Calculated properties

spinel ZnGa2O4 (space group Fd-3m), -1% uniaxial strain along [111] by r2SCAN+D3(BJ)-ATM (remark: without LO-TO splitting) => highest optical phonon frequency at Γ 719 cm^-1; vs observed: unstrained ZnGa2O4 (Fd-3m): highest zone-centre phonon = 714 cm⁻¹ (Raman)
YScSeS (space group Cm) by LDA (remark: doubtful: it includes the strain energy of another functional's geometry) => ΔE<sub>f</sub> -2.05 eV/atom
Ag1 K3 Na2 Te3 (space group Amm2) by HSE06 (remark: doubtful: the cell and its end members may not have kept one structure) => alloy formation enthalpy from the P-62m parent compounds KNaTe and KAgTe -0.228 meV/atom
As1 B1 Si2 (space group I-42d), -1.5% biaxial strain parallel to (001) by r²SCAN (remark: without LO-TO splitting) => highest optical phonon frequency at Γ 776 cm^-1
Br6 Nb1 V1 (space group I4/mmm) by HSE06 (remark: doubtful) => theoretical E<sub>gap</sub> 1.12 eV
18R-zinc sulphide (space group R3m) by optB88-vdW => theoretical E<sub>gap</sub> 2.10 eV; vs observed: ZnS (cubic, F-43m): band gap = 3.68 eV (298 K)
ScLaSi2 (space group Amm2) by HSE06 => ΔE<sub>f</sub> -0.75 eV/atom
NaSnAs (space group P3m1) by LC-ωPBE => theoretical E<sub>gap</sub> 4.80 eV; vs observed: NaSnAs (P63mc): band gap = 0.65 eV (powder, diffuse reflectance)
Na1 Rh1 Se2 (space group R-3m) by HISS => theoretical E<sub>gap</sub> 1.97 eV
Ag4 Te4 Ti1 (space group I-42m) by r2SCAN+rVV10 => hole effective mass (harmonic mean over directions) 0.744 m0
Ni4 Ti1 (space group I4/m) by MACE-MPA-0 (machine-learned potential) => mean atomic volume 11.7 Å^3/atom
Cu5 Ta1 (space group Cmmm) by PBEsol => minimum optical phonon frequency ω<sub>min</sub> at the Γ point (imaginary modes negative) 102.7 cm^-1
Br1 C2 N1 O1 (space group P-1) by HSE06+BSE => lowest direct exciton binding energy 3.774 eV, energy of the first bright exciton 2.440 eV
Br3 Cd1 Cl3 K1 Sb1 (space group P1) by PBEsol => theoretical E<sub>gap</sub> 3.05 eV
lithium fluorosulfonate (space group C2/m), +0.75% biaxial strain parallel to (001) by HSE06+D3(BJ) => theoretical E<sub>gap</sub> 8.17 eV
Ga1 Hf2 N1 (space group P6<sub>3</sub>/mmc) by PET-OMAD-S (machine-learned potential) => second-order elastic constant C<sub>44</sub> 106.2 GPa, ν<sub>H</sub> 0.259, longitudinal wave velocity of the polycrystalline aggregate 4.707 km/s, polycrystalline transverse sound velocity 2.683 km/s, Debye temperature (elastic) 358.7 K